First-principles data

C15 HfV2 [Fd-3m] was studied in GGA-PBEsol (remark: without LO-TO splitting), where its highest Γ-point phonon frequency equals 265 1/cm. Within GGA-PBEsol, CaNi3ZnAl [P2/m] (remark: without LO-TO splitting) is found to have a highest Γ-point phonon frequency of 370 1/cm. Within GGA-PBEsol, BeTe [F-43m] (+0.5% uniaxial strain along [001]) (remark: without LO-TO splitting) is found to have a highest Γ-point phonon frequency of 470 1/cm. In the lab, BeTe (F-43m) shows a highest zone-centre phonon of 461 cm⁻¹ (film, Raman scattering). Within GFN1-xTB (tight binding), In4NAs3 [P3m1] (external pressure of 6 GPa) (remark: without LO-TO splitting) is found to have a highest Γ-point phonon frequency of 451 1/cm.